Computed values

Compound & Space group & Case & Method & Remark & Result & observed \\
\hline
Cu2In & Cmcm & +1% biaxial strain in the (001) plane & DFT-r2SCAN & - & cell length a 8.893 Å; cell parameter along the b axis 4.789 Å; c 4.264 Å; ρ 8.850 g/cm^3; average nearest-neighbor distance 2.578 Å; minimum first-shell distance around In 2.710 Å & - \\
GePb2Sn & R-3m, #166 & - & rev-vdW-DF2 & - & mean atomic volume 36.9 Å^3/atom & - \\
NiAs-type SeTi & - & biaxially strained by -2% in the (11-20) plane & PBEsol+DMFT & - & largest lasting magnetic moment of any d shell in the paramagnetic regime 0.274 μ_B; highest instantaneous on-site magnetic moment of the d electrons 1.667 μ_B; quasiparticle mass enhancement 1/Z 1.356 & - \\
AsBSi2 & I-42d, #122 & biaxially strained by -0.75% in the (001) plane & MACE-MPA-0 (machine-learned potential) & - & elastic strain energy 0.645 meV per atom; ⟨σ∥⟩ (tension positive) -0.864 GPa & - \\
scandium gallium aluminum nitride (ScGaAlN3) & I4mm, #107 & - & DFT-r2SCAN & - & formation energy -1.21 eV/atom & - \\
AsB4N2P & R3m, #160 & - & DFT-r2SCAN & - & theoretical smallest direct gap 0.861 eV & - \\
zinc gallium selenide (ZnGa2Se2) & R-3m, #166 & - & DFT-PBEsol & - & conduction-band effective mass 0.23 mₑ & - \\
MgZnSi & F-43m & - & DFT-HSE06 & - & electronic DOS in a window of about ±0.2 eV centered on the Fermi energy 0.127 states/eV per atom; GH 33.95 GPa; isotropic Young's modulus in the Voigt–Reuss–Hill (VRH) scheme 87.49 GPa; single-crystal elastic constant C11 100.2 GPa; single-crystal elastic constant C12 53.20 GPa; single-crystal elastic constant C44 43.42 GPa & - \\
Ca-Pb-Sc-In compound CaPbScIn & F-43m, #216 & - & DFT-r2SCAN & - & mean atomic volume 26.2 Å^3/atom & - \\
cubic BN & - & applied [110]–[001] shear of +0.75% & DFT-r2SCAN & - & elastic strain energy 0.483 meV per atom; stress in shear 3.506 GPa & - \\
lithium copper hafnium bromide (LiCuHfBr6) & R3, #146 & applied [1-100]–[0001] shear of +2.25% & rVV10 & - & theoretical smallest direct gap 1.935 eV & - \\
vanadium manganese silicide (V2Mn3Si) & R-3m, #166 & - & SevenNet-l3i5 (machine-learned potential) & - & single-crystal elastic constant C44 65.84 GPa; Poisson's ratio νH in the Hill approximation 0.318; longitudinal sound velocity vl (polycrystalline) 6.470 km s⁻¹; S-wave velocity of the polycrystalline material 3.340 km s⁻¹; elastic Debye temperature θD 483.9 K & - \\
AsSbY2 & P4/mmm, #123 & - & DFT-r2SCAN & - & GH 47.14 GPa; isotropic Young's modulus in the Voigt–Reuss–Hill (VRH) scheme 115.8 GPa; largest normal-mode wavenumber at the simulation cell's Brillouin-zone center 200.3 1/cm; excess enthalpy over a mechanical mixture of Fm-3m YSb and Fm-3m YAs 60.55 meV per atom; Poisson's ratio νH in the Hill approximation 0.228; longitudinal sound velocity vl (polycrystalline) 4.854 km s⁻¹ & - \\
LiHg2BSe4 & I-4 & +1.5% biaxial strain in the (001) plane & DFT-r2SCAN & - & mean atomic volume 23.3 Å^3/atom & - \\
Li-Mo-Os-Al compound LiMoOsAl & F-43m, #216 & - & WC & - & electronic DOS in a window of about ±0.2 eV centered on the Fermi energy 0.129 states/eV per atom & - \\
NbIrSi & F-43m & - & DFT (LDA) & without LO-TO splitting & highest-frequency Γ mode without LO–TO splitting 288 1/cm & - \\
AsCl4Sb3Te4 & Cm, #8 & (001) biaxial strain, ε∥ = -3%, ε⊥ = 0 & DD-RSH-CAM & - & theoretical band gap 1.06 eV & - \\
Ru-Rh compound RuRh & P-6m2, #187 & - & PBEsol+DMFT & - & largest lasting magnetic moment of any d shell in the paramagnetic regime 0.150 μ_B; highest instantaneous on-site magnetic moment of the d electrons 1.617 μ_B; quasiparticle mass enhancement 1/Z 1.213 & - \\
S3Sn2Te3Zr & P3m1, #156 & - & r²SCAN+rVV10 & - & wavenumber of the lowest-lying optical phonon at the Brillouin zone centre (negative if imaginary) 16.53 1/cm & - \\
cesium rubidium lithium arsenide (CsRbLi4As2) & Pmm2, #25 & - & rVV10+SOC & - & bulk modulus B0 20 GPa & - \\
L12 InMg3 & - & - & PET-OMat-S (machine-learned potential) & - & wavenumber of the lowest-lying optical phonon at the Brillouin zone centre (negative if imaginary) 122.7 1/cm & - \\
Mo5RhAl2 & P-4m2 & - & SevenNet-0 (machine-learned potential) & - & single-crystal elastic constant C44 49.64 GPa; Poisson's ratio νH in the Hill approximation 0.355; longitudinal sound velocity vl (polycrystalline) 6.242 km s⁻¹; S-wave velocity of the polycrystalline material 2.956 km s⁻¹; elastic Debye temperature θD 399.2 K & - \\
zinc-blende GeSi & - & biaxially strained by +1% in the (111) plane & HSEsol & - & theoretical band gap 0.99 eV & Si0.5Ge0.5 (alloy, amorphous): optical gap = 1.43 eV (film, hydrogenated a-Si,Ge:H, about 50 at.% Ge, magnetron sputtered, Tauc plot) \\
Co2SbSiY & I4mm, #107 & - & SevenNet-l3i5 (machine-learned potential) & - & bulk modulus B0 118 GPa & - \\
Sc-Au-Pb compound ScAuPb & F-43m, #216 & - & DFT-PBEsol & - & GH 38.31 GPa; isotropic Young's modulus in the Voigt–Reuss–Hill (VRH) scheme 100.5 GPa; single-crystal elastic constant C11 126.1 GPa; single-crystal elastic constant C12 70.47 GPa; single-crystal elastic constant C44 47.49 GPa; Poisson's ratio νH in the Hill approximation 0.312 & - \\
Ge7Si & Cm, #8 & - & DFT-PBEsol & - & formation energy 0.00 eV/atom & - \\
Hf2NbGe & P4/mmm & - & DFT-PBEsol & - & electrical resistivity at 300 K 30.3 μΩ cm & - \\
ClCsO2 & C2/c, #15 & - & DFT-PBEsol & - & formation energy -0.77 eV/atom & - \\
zirconium lead oxide (ZrPbO4) & I-4m2, #119 & - & DFT (LDA) & doubtful: it includes the strain energy of another functional's geometry & formation energy -2.36 eV/atom & - \\
calcium copper antimonide (CaCuSb) & P6_3/mmc, #194 & - & DFT-PBEsol & - & mean atomic volume 22.5 Å^3/atom & volume = 23.29 Å³/atom (diffraction) \\
La-Au-Zn-Ga compound LaAuZnGa2 & I-4m2, #119 & - & DFT-r2SCAN & - & formation energy -0.67 eV/atom & - \\
Cr3WSb8 & P422 & -3.6% biaxial strain in the (110) plane, other dimensions held & DFT-r2SCAN & - & theoretical band gap 0.00 eV & - \\